We ran PBEsol on Ga₅AlP₆ [Cm, No. 8] ((001) biaxial strain, ε = +2%) and found that its electron effective mass m* is 0.16 m0. We ran PBE+D3(BJ) on MoTaS₄ [P6̄m2, No. 187] (at p = 1 GPa) and found that its D(E) averaged from about 0.2 eV below to about 0.2 eV above E_F is 0.393 states/eV per atom. We ran PET-OMat-S (machine-learned potential) on Cu₂InScO₄ [P3̄m1, No. 164] ((112̄0) biaxial strain, ε = -0.75%) and found that its strain energy per atom is 1.392 meV atom⁻¹ and its ⟨σ_∥⟩ (tension positive) is -2.192 GPa. When ordered Sn₀.₅Ge₀.₅Si₂N₄ [Pm, No. 6] ((001) biaxial strain, ε = +1.5%) is calculated with PBE, the d_max from Si to its first coordination shell is 1.838 Å and the strain along the (001) plane normal is -1.204 %. We ran PET-MAD-S 1.6 (machine-learned potential) on HfZrCN [P4/mmm, No. 123] (at p = 1.5 GPa) and found that its lowest ω_opt(Γ) (< 0 if imaginary) is 166.1 cm^-1. When Sn3SiGe4 [P-43m] (+1.6% biaxial strain in the (001) plane, other dimensions held) is calculated with GFN1-xTB (tight binding), the strain energy per atom is 6.206 meV atom⁻¹ and the ⟨σ_∥⟩ (tension positive) is 2.230 GPa. We ran PET-OMAD-S (machine-learned potential) on CaCuP [P63/mmc] (+3% uniaxial strain along [0001]) and found that its strain energy per atom is 3.811 meV atom⁻¹ and its stress along the uniaxial loading direction (positive for tension) is 2.324 GPa. When Al2B2N3P [Pmm2] (at 2 GPa) is calculated with GLLB-SC (remark: doubtful), the hole effective mass (harmonic mean over directions) is 1.021 m0. When ordered In₀.₇₅Ga₀.₂₅Te₀.₅Se₀.₅ [P3m1, No. 156] (uniaxially strained by +1.6% along [112̄0], zero transverse strain) is calculated with SevenNet-l3i5+D3(BJ) (machine-learned potential), the strain energy per atom is 1.139 meV atom⁻¹ and the stress along the uniaxial loading direction (positive for tension) is 0.724 GPa. When Bi₂SSeTe [P2₁/m, No. 11] is calculated with PBE+D3(BJ), the computed band gap is 0.19 eV. We ran PBE on TiVFe₂ [P4/mmm, No. 123] (uniaxial strain ∥ [001]: +3.6%) and found that its D(E) averaged from about 0.2 eV below to about 0.2 eV above E_F is 0.868 states/eV per atom, its avg. Fermi velocity v_F is 2.594 10⁵ m/s, its spin polarization near the Fermi level is 54.28 % and its largest atomic spin magnetic moment is 0.568 μB. When YInF₆ [P4/mmm, No. 123] ((110) biaxial strain, ε = -1.5%) is calculated with PBEsol, the computed band gap is 4.48 eV. When a 2D form of AlN (isotropic in-plane strain of +0.8%) is calculated with rev-vdW-DF2, the strain energy per atom is 3.394 meV atom⁻¹ and the average in-plane stress (tensile positive) is 1.611 N/m. When WSTe [Pm] (-1% uniaxial strain along [010]) is calculated with LDA, the D(E) averaged from about 0.4 eV below to about 0.4 eV above E_F is 0.281 states/eV per atom. When ScAlO₃ [R3̄, No. 148] is calculated with LDA, the cell volume per atom is 9.7 A^3/atom. When ScAlO3 (Pnma) is measured, the volume is 9.30 Å³/atom (283 K, diffraction). We ran PBE on InGaNAs [R3m, No. 160] (+4.5% shear deformation between [0001] and [11̄00]) and found that its average distance from each atom to its closest neighbor is 2.155 Å, its shortest N–neighbor distance in the first coordination shell is 1.963 Å and its d_max from N to its first coordination shell is 1.963 Å.